DFT-PBE run on CdCoO2 (cadmium cobalt oxide) in R3m (remark: not the ground state) finished: average electron speed at the Fermi level = 1.421 10⁵ m/s, highest spin moment of any atom = 2.546 μB
DFT-PBEsol run on IrPdGe2 (iridium palladium germanide) in Pmc2_1 finished: mean atomic volume = 15.6 Å³/atom
PET-OMat-S (machine-learned potential) run on wurtzite CdTe finished: mean atomic volume = 36.4 Å³/atom [measured: CdTe (F-43m): volume = 34.01 Å³/atom (diffraction)]
CHGNet 0.3.0 (machine-learned potential) run on Zn2Li2PAs in R3m finished: mean atomic volume = 16.8 Å³/atom
AM05 run on Ga6Se7 in P21/m (remark: doubtful: it includes the strain energy of another functional's geometry) finished: formation energy = -0.42 eV/atom
MACE-MPA-0 (machine-learned potential) run on Li-Mg-Pt-Sn compound LiMgPtSn in F-43m finished: mean atomic volume = 17.1 Å³/atom [measured: volume = 16.36 Å³/atom (diffraction)]
DFT-PBE run on CuBiS2 in Pnma, +1.5% uniaxial strain along [100] finished: computed VBM–CBM gap = 0.44 eV [measured: unstrained CuBiS2 (Pnma): band gap = 1.65 eV]
DFT-PBEsol run on ordered Al0.75Ga0.25As in P-43m, biaxial ε_∥ = -2.25%, (111) plane finished: cell parameter a = 5.616 angstrom, theoretical density = 4.226 g/cm³, average nearest-neighbour interatomic distance = 2.425 angstrom, shortest Ga–X distance (X in the first shell) = 2.426 angstrom, longest Ga–neighbour distance in the first coordination sphere = 2.454 angstrom, out-of-plane strain normal to (111) = 1.220 %
PBE+D3 run on La2AgCuSi2 (lanthanum silver copper silicide) in P-6m2, ε_[0001] = -0.8%, uniaxial finished: mean density of states in a window of roughly ±0.2 eV centred on E_F = 0.619 states/eV per atom, energy relative to the unstrained structure = 0.207 meV/atom, tension-positive uniaxial stress = -0.579 GPa
DFT-PBE run on Ga2AlN3 (gallium aluminum nitride) in P3m1, P3m1 atomic arrangement with 17% mixed pairs finished: computed VBM–CBM gap = 2.40 eV [measured: Ga2AlN3 (alloy, P63mc): band gap = 4.09 eV (film, photoluminescence peak)]
revPBE+D3 run on ZnSnF6 in Pm, -1% biaxial strain in the (100) plane finished: conduction-band effective mass = 0.48 m0
DFT (LDA) run on Ti7NiSi8 (titanium nickel silicide) in Pm (remark: doubtful: it includes the strain energy of another functional's geometry) finished: formation energy = -0.73 eV/atom
DFT-PBE run on HfSnO4 (hafnium tin oxide) in Cmmm, biaxial ε_∥ = +2%, (001) plane finished: wavenumber of the lowest-lying optical phonon at the Brillouin zone centre (negative if imaginary) = 118.1 1/cm, direction-averaged optical dielectric constant = 4.566
DFT-PBEsol run on Zr6NbN7 (zirconium niobium nitride) in R-3m, biaxial ε_∥ = -0.5%, (0001) plane finished: mean atomic volume = 11.5 Å³/atom
PET-OMat-S (machine-learned potential) run on LiIn2H6 (lithium indium hydride) in P321 finished: formation energy = 0.17 eV/atom
DFT-HSE06 run on Mo2SSe2Te in P3m1, strained +2.25% in shear between [11-20] and [0001] finished: computed VBM–CBM gap = 0.82 eV
DFT-PBE run on ScGa2AlN4 (scandium gallium aluminum nitride) in P-42m finished: B_0 = 164 GPa
PET-OMat-S (machine-learned potential) run on ordered SnSe0.2Te0.8 in C2/m finished: B_0 = 40 GPa
DFT-PBE run on HfSSe, sheet (remark: without LO-TO splitting) finished: maximum zone-center phonon frequency (no LO-TO splitting) = 301 1/cm
r2SCAN+rVV10 run on Ru-Pt compound Ru2Pt in R32 (remark: doubtful: it includes the strain energy of another functional's geometry) finished: formation energy = 0.07 eV/atom
PW91 run on ScIn3O6 (scandium indium oxide) in Cm, lattice fixed to that of ScGa3O6 finished: harmonic mean of the directional hole effective masses = 1.592 m0
PBEsol+D3(BJ) run on ordered In0.5Ga0.5Se in R3m finished: computed direct band gap = 0.314 eV
PET-OMat-S (machine-learned potential) run on ordered Cd0.8Hg0.2S in R3m finished: single-crystal elastic constant C44 = 15.31 GPa
DFT-PBEsol run on LiBiSn2O6 (lithium bismuth tin oxide) in R3, under 6 GPa finished: (V − V_0)/V_0 = -4.499 %